First-principles data

SnS [P63mc] by DFT-LDA => softest optical mode frequency at q = 0 (negative if unstable) 45.15 cm^-1
Zn2SeTe [R-3m] by DFT (PBE) => DOS near EF (about ±0.2 eV) 0.336 states/eV per atom, mean Fermi speed 5.746 10⁵ m/s
Ga-II [I-43d], (111) biaxial strain, ε = +1% by DFT (PBE) => DOS near EF (about ±0.2 eV) 0.422 states/eV per atom, ΔE vs. the undeformed cell -0.235 meV per atom, mean biaxial stress (tension positive) 0.081 GPa
RuHfN2 [P-6m2] by PET-OMat-S (machine-learned potential) => softest optical mode frequency at q = 0 (negative if unstable) -394.7 cm^-1
MgZnO2 [Pmmn] by DFT-LDA => calculated smallest direct gap 2.202 eV [experimental value: MgZnO2 (alloy, P63mc): band gap 4.5 eV (film)]
Ti2Sc2O7 [C2/m], -0.75% uniaxial deformation along [100] by DFT (PBEsol) => softest optical mode frequency at q = 0 (negative if unstable) 94.59 cm^-1, direction-averaged optical dielectric constant 4.671, mean long-wavelength refractive index 2.161
pyrochlore Mn2Y2O7 by r2SCAN meta-GGA => conduction-band effective mass 0.93 m0
NaAlSi [P4/nmm] by DFT (PBEsol) => length of lattice vector a 4.106 Å, lattice constant c 7.300 Å, density ρ 2.106 g/cm^3, ⟨dNN⟩ 2.744 Å [experimental value: a = 4.122, c = 7.363 Å (anti-PbFCl type, single crystal, single-crystal XRD)]
ordered Hg0.5Zn0.5S [P63mc] by PBEsol+D3(BJ)+U => conduction-band effective mass 0.07 m0
Cd4SrS5 [R-3m], under 6 GPa pressure by DFT (PBEsol) => volume 19.6 Å^3/atom
SiO2 [P6322], (11-20) biaxial strain, ε = -0.75% by CHGNet 0.3.0 (machine-learned potential) => volume 16.0 Å^3/atom [experimental value: unstrained SiO2 (P3121): volume 12.58 Å³/atom (diffraction)]
B2 NiAl [Pm-3m], -0.8% biaxial strain in the (110) plane by DFT (PBEsol) => softest optical mode frequency at q = 0 (negative if unstable) 300.1 cm^-1
In2O3 [C2/m], (100) biaxial strain, ε = -2% by r2SCAN meta-GGA => calculated E_gap 1.56 eV [experimental value: unstrained In2O3 (cubic, Ia-3): band gap 2.8 eV]
ReTiS4 [P-6m2] by r2SCAN meta-GGA => DOS near EF (about ±0.2 eV) 0.477 states/eV per atom, spin polarization near the Fermi level 63.68 %, highest spin moment of any atom 0.547 Bohr magnetons
In4TeSe2S [P3m1] by PET-OMat-S+D3(BJ) (machine-learned potential) => softest optical mode frequency at q = 0 (negative if unstable) 12.92 cm^-1
Pb2Si [Imm2] by DFT-LDA => calculated E_gap 0.00 eV
CuCo [Cm] by DFT (PBE) => DOS near EF (about ±0.4 eV) 0.999 states/eV per atom, spin polarization near the Fermi level -66.37 %, highest spin moment of any atom 1.631 Bohr magnetons
TaHfLaO6 [P312] by PET-OMat-S (machine-learned potential) => elastic tensor component C44 51.52 GPa, Voigt-Reuss-Hill Poisson ratio ν_VRH 0.319, polycrystalline longitudinal sound velocity 5.267 km s⁻¹, transverse acoustic velocity vT in polycrystalline form 2.715 km s⁻¹, Debye temperature (elastic) 370.9 K
full-Heusler AlFeCo2, keeping the Co2FeSi lattice by DFT (PBE) => ⟨dNN⟩ 2.434 Å, average of the 8 shortest interatomic distances from the Al site 2.434 Å
GaAlAsP [I212121] by PET-OMAD-S (machine-learned potential) => Voigt–Reuss–Hill shear modulus 39.80 GPa, VRH Young's modulus 101.1 GPa, Voigt-Reuss-Hill Poisson ratio ν_VRH 0.271, Vickers hardness (empirical model) 6.009 GPa, polycrystalline longitudinal sound velocity 5.688 km s⁻¹, transverse acoustic velocity vT in polycrystalline form 3.189 km s⁻¹
TaS2, atomically thin sheet by r2SCAN meta-GGA => DOS near EF (about ±0.2 eV) 0.505 states/eV per atom
PtAg2Ir3 [P4mm] by PET-OMat-S (machine-learned potential) => enthalpy of formation 0.07 eV atom⁻¹
Ga2AlIn3P6 [P31m], (0001) biaxial strain, ε = -1% by DFT (PBEsol) => softest optical mode frequency at q = 0 (negative if unstable) 61.77 cm^-1
CuAl2-type CrSb2 [I4/mcm], spin-unpolarized by DFT (PBEsol) => DOS near EF (about ±0.4 eV) 1.084 states/eV per atom, energy referenced to the state obtained from a ferromagnetic (FM) initial guess 143.3 meV per Cr atom
VTa3S10 [Amm2] by PET-MAD-S 1.6 (machine-learned potential) => volume 27.7 Å^3/atom
MoTa [Pm-3m], sheared by +3.6% between the [001] and [110] axes by EAM (force field) => softest optical mode frequency at q = 0 (negative if unstable) 161.7 cm^-1
CoPt2Ni9 [P4/mmm] by r2SCAN meta-GGA => DOS near EF (about ±0.4 eV) 1.121 states/eV per atom, spin polarization near the Fermi level -71.95 %, highest spin moment of any atom 2.071 Bohr magnetons
Nb5MoC3B3 [P3m1], at 2.5 GPa by r2SCAN meta-GGA => volume 11.5 Å^3/atom
Na2Zn2CSe [P4mm], +3% uniaxial strain along [110] by WC => calculated smallest direct gap 0.613 eV
CdPbSeTe [R3m], keeping the PbHgSeTe lattice by AM05 (remark: doubtful: the gap is so narrow that the bands may be crossed or inverted) => calculated E_gap 0.10 eV
Ti3V3GeSi2 [P-62m] by PET-OMat-S (machine-learned potential) => elastic tensor component C44 91.14 GPa, Voigt-Reuss-Hill Poisson ratio ν_VRH 0.305, polycrystalline longitudinal sound velocity 6.866 km s⁻¹, transverse acoustic velocity vT in polycrystalline form 3.634 km s⁻¹, Debye temperature (elastic) 492.6 K
AlFeY2O6 [Fm-3m] by DFT (PBE) => length of lattice vector a 7.446 Å, density ρ 5.737 g/cm^3, ⟨dNN⟩ 2.009 Å